Computed values

## cubic NbCoSn (No. 216)
DFT-LDA results
mean atomic volume: 17 Å^3/atom
measured: volume 17.53 Å³/atom (diffraction)

## 4H-Ag (P63/mmc)
SCC-DFTB (tight binding) results
mean atomic volume: 19 Å^3/atom
measured: volume 18.04 Å³/atom (diffraction)

## α-Ge
DFT-LDA results
mean atomic volume: 22 Å^3/atom
measured: volume 22.64 Å³/atom (298 K, diffraction)

## tetragonal Al2PSb (No. 115)
SCAN results
mean atomic volume: 24 Å^3/atom

## B2 VRu (Pm-3m)
PET-OMat-S (machine-learned potential) results
mean atomic volume: 14 Å^3/atom
measured: volume 13.50 Å³/atom (diffraction)

## face-centered cubic Zr
DFT-LDA results
mean atomic volume: 22 Å^3/atom
measured: Zr (Im-3m): volume 23.72 Å³/atom (diffraction)

## antifluorite Li2Te
GGA-PBE results
mean atomic volume: 23 Å^3/atom
measured: volume 22.93 Å³/atom (diffraction)

## hexagonal NbSiC2 (No. 186)
GGA-PBEsol results
mean atomic volume: 12 Å^3/atom

## hexagonal LaLiGe (No. 186)
GGA-PBEsol results
mean atomic volume: 23 Å^3/atom

## HfTiSi (F-43m)
GGA-PBEsol results
mean atomic volume: 20 Å^3/atom

## rhombohedral ZnSiN2 (No. 160)
PET-OMAD-S (machine-learned potential) results
mean atomic volume: 10 Å^3/atom

## hexagonal SrZn5 (No. 191)
DFT-LDA results
mean atomic volume: 17 Å^3/atom
measured: SrZn5 (Pnma): volume 19.59 Å³/atom (diffraction)

## YB6 (Pm-3m), +3% biaxial strain in the (001) plane
PET-MAD-S 1.6 (machine-learned potential) results
mean atomic volume: 10 Å^3/atom

## rhombohedral Cu2ScGaO4 (No. 166), 1 + 1 superlattice
GGA-PBEsol results
mean atomic volume: 12 Å^3/atom

## trigonal SrGaSiH (No. 156), -1% biaxial strain in the (0001) plane
PET-MAD-S 1.6 (machine-learned potential) results
mean atomic volume: 18 Å^3/atom
measured: unstrained SrGaSiH (P3m1): volume 19.00 Å³/atom (diffraction)

## periclase (MgO), +1% biaxial strain in the (111) plane
PBE+D3(BJ) results
mean atomic volume: 9 Å^3/atom
measured: unstrained MgO (Fm-3m): volume 9.35 Å³/atom (300 K, diffraction)

## L12 PdCu3, +1.6% biaxial strain in the (001) plane
MEAM (force field) results
mean atomic volume: 12 Å^3/atom
measured: unstrained PdCu3 (Pm-3m): volume 12.56 Å³/atom (diffraction)

## GaAl2P3 (P3m1)
PET-OMAD-S (machine-learned potential) results
mean atomic volume: 20 Å^3/atom

## wurtzite AlN, +2% biaxial strain in the (0001) plane
DFT-LDA results
mean atomic volume: 11 Å^3/atom
measured: unstrained AlN (P63mc): volume 10.43 Å³/atom (diffraction)

## diamond (C), at 15 GPa
r²SCAN results
mean atomic volume: 5 Å^3/atom
measured: C (Fd-3m) at ambient pressure: volume 5.67 Å³/atom (303 K, diffraction)

## tetragonal Ru2RhPt (No. 139)
r²SCAN results
mean atomic volume: 14 Å^3/atom

## cubic LiI (No. 225)
GGA-PBEsol results
mean atomic volume: 26 Å^3/atom
measured: volume 27.00 Å³/atom (diffraction)

## tetragonal ScAlN2 (No. 129)
MACE-MPA-0 (machine-learned potential) results
mean atomic volume: 10 Å^3/atom

## H-phase Ti2AlC, +1% biaxial strain in the (0001) plane
GGA-PBEsol results
mean atomic volume: 14 Å^3/atom

## tetragonal ZrTiC2 (No. 123), 1 + 1 superlattice
WC results
mean atomic volume: 11 Å^3/atom

## L10 AuCu (No. 123), at 12 GPa
GGA-PBE results
mean atomic volume: 14 Å^3/atom
measured: AuCu (P4/mmm) at ambient pressure: volume 14.39 Å³/atom (diffraction)

## half-Heusler MgCuSn
GGA-PBEsol results
mean atomic volume: 19 Å^3/atom
measured: volume 20.09 Å³/atom (diffraction)

## PbCl2-type BaBr2
DFT-LDA results
mean atomic volume: 32 Å^3/atom
measured: volume 33.90 Å³/atom (diffraction)

## rhombohedral HfSiC2 (No. 160), -1% uniaxial strain along [0001]
MACE-MPA-0 (machine-learned potential) results
mean atomic volume: 13 Å^3/atom

## rock-salt SnAs
GGA-PBE results
mean atomic volume: 24 Å^3/atom

## rock-salt SrSe (No. 225), -2.4% biaxial strain in the (001) plane
GGA-PBEsol results
mean atomic volume: 29 Å^3/atom
measured: unstrained SrSe (Fm-3m): volume 30.23 Å³/atom (diffraction)

## antifluorite Li2Se (No. 225), +1% biaxial strain in the (111) plane
PBE+D3(BJ) results
mean atomic volume: 17 Å^3/atom
measured: unstrained Li2Se (Fm-3m): volume 18.05 Å³/atom (diffraction)